First-principles data

According to GW (G₀W₀@PBEsol), MoSeTe (P-6m2) has a calculated VBM–CBM gap of 0.85 eV.
According to GW (G₀W₀@PBE), ordered AlP$_{0.5}$As$_{0.5}$ (R3m) (biaxially strained by -1% in the (0001) plane) has a calculated VBM–CBM gap of 1.96 eV.
According to DFT (LDA), CoPd (P-6m2) (-2.4% uniaxial deformation along [11-20]) has a calculated VBM–CBM gap of 0.00 eV. Measurements on unstrained Pd0.5Co0.5 (alloy) find a band gap of 0 eV (metallic, no gap).
According to PBE+D3(BJ), NbWSn$_2$S$_8$ (Pmm2) has a calculated VBM–CBM gap of 0.00 eV.
According to DFT-r2SCAN, CoAuAg$_6$In$_4$ (Cm) has a calculated VBM–CBM gap of 0.00 eV.
At the HSE06@PBE level, magnesium zirconium trioxide (Cm) (biaxially strained by -2.4% in the (001) plane) shows a calculated VBM–CBM gap of 4.78 eV.
According to DFT-PBE, MgHgPbSe$_3$ (P-6) has a calculated VBM–CBM gap of 0.00 eV.
At the revPBE level, TaTiN$_2$ (P4/mmm) (biaxially strained by +0.8% in the (001) plane) shows a calculated VBM–CBM gap of 0.00 eV.
At the r²SCAN0 level, GaCdInO4 (R3m) (on the lattice of ScCdInO4) shows a calculated VBM–CBM gap of 2.96 eV.
At the DFT-PBEsol level, TaNbCN (R3m) (biaxially strained by +2% in the (10-10) plane) shows a calculated VBM–CBM gap of 0.00 eV.
According to HSE06@PBE, ordered Cd$_{0.25}$Zn$_{0.75}$S (P3m1) has a calculated VBM–CBM gap of 2.49 eV. Experimentally, Cd0.25Zn0.75S (alloy, P63mc) has a band gap of 3.2 eV (film, optical absorption).
At the HSEsol level, TaVSn$_2$S$_6$TeSe (P3m1) (biaxially strained by +2.4% in the (0001) plane) shows a calculated VBM–CBM gap of 0.00 eV.
According to DFT-PBEsol, In$_2$AlGaSe$_6$ (Cm) has a calculated VBM–CBM gap of 0.45 eV.
At the HSEsol level, ordered MoSe$_{1.75}$Te$_{0.25}$ (Pm) (biaxially strained by +3% in the (001) plane) shows a calculated VBM–CBM gap of 0.88 eV.
At the AM05 level, ordered Sn$_{0.5}$Ge$_{0.5}$ (F-43m) (at p = 4.5 GPa) shows a calculated VBM–CBM gap of 0.00 eV.
According to DFT (LDA), Si$_2$GeO$_6$ (C222) (biaxially strained by -1.2% in the (100) plane) has a calculated VBM–CBM gap of 4.33 eV.
According to revPBE, zinc-blende CdS (F-43m) has a calculated VBM–CBM gap of 1.28 eV. In the lab, it shows a band gap of 2.42 eV (sphalerite, 298 K).
At the WC level, YScN$_2$ (P4/mmm) (+1.6% uniaxial deformation along [110]) shows a calculated VBM–CBM gap of 0.00 eV.
At the HSE06@PBE level, Cs$_3$LuH$_3$Br$_3$ (R3m) (at p = 1 GPa) shows a calculated VBM–CBM gap of 4.91 eV.
At the PBE0@PBE level, carborundum (P3m1) (biaxially strained by +0.75% in the (0001) plane) shows a calculated VBM–CBM gap of 3.29 eV. Measurements on unstrained SiC (6H, P63mc) find a band gap of 3.0 eV (298 K).
According to DFT-PBEsol, γ-lithium metaaluminate (biaxially strained by +1.6% in the (001) plane) has a calculated VBM–CBM gap of 4.51 eV.
At the HSE06@PBE level, ordered KCl$_{0.5}$I$_{0.5}$ (P4/mmm) shows a calculated VBM–CBM gap of 5.24 eV.
At the r²SCAN+rVV10 level, ordered Ga$_{0.5}$In$_{0.5}$N (R-3m) (biaxially strained by -2.4% in the (0001) plane) shows a calculated VBM–CBM gap of 1.23 eV. Experimentally, Ga0.5In0.5N (alloy, wurtzite, P63mc) has a band gap of 1.75 eV (film, 295 K, optical absorption).
According to DFT-PBE, ferroelectric orthorhombic hafnium dioxide (biaxially strained by -1% in the (001) plane) has a calculated VBM–CBM gap of 4.36 eV. As measured, HfO2 (phase not stated) has a band gap of 6.0 eV (gate dielectric).
At the DFT (LDA) level, Au$_3$Sn (Fm-3m) (lattice fixed to that of Au$_3$Pb) shows a calculated VBM–CBM gap of 0.00 eV.
According to B3LYP, zinc-blende InSb (F-43m) (remark: doubtful: the run may have ended in a false, metastable or unconverged electronic or spin state) has a calculated VBM–CBM gap of 0.00 eV. As measured, it has a band gap of 0.17 eV (zincblende, 300 K).
According to HSE06@PBE, SbTaO$_4$ (Cmmm) has a calculated VBM–CBM gap of 1.82 eV. In experiments on SbTaO4 (Pna21), the band gap is 3.7 eV (powder, diffuse reflectance).
According to HSEsol, Ba$_2$SrSn$_3$O$_9$ (P4/mmm) has a calculated VBM–CBM gap of 2.14 eV.
According to HSE06@PBE, stishovite (silicon dioxide) (P4$_2$/mnm) has a calculated VBM–CBM gap of 7.52 eV. Experiment gives SiO2 (P42/mnm) an optical gap of 8.75 eV (single crystal, 290 K, optical absorption threshold).
According to DFT-HSE06, Sr3HfTi2O9 (P4/mmm) has a calculated VBM–CBM gap of 3.18 eV.
According to DFT-r2SCAN, IrCo$_3$Si$_4$ (R3) (+2% uniaxial deformation along [0001], cell otherwise fixed) has a calculated VBM–CBM gap of 0.00 eV.
According to DFT-PBE, SnHf$_5$N$_8$ (F-43m) has a calculated VBM–CBM gap of 0.91 eV.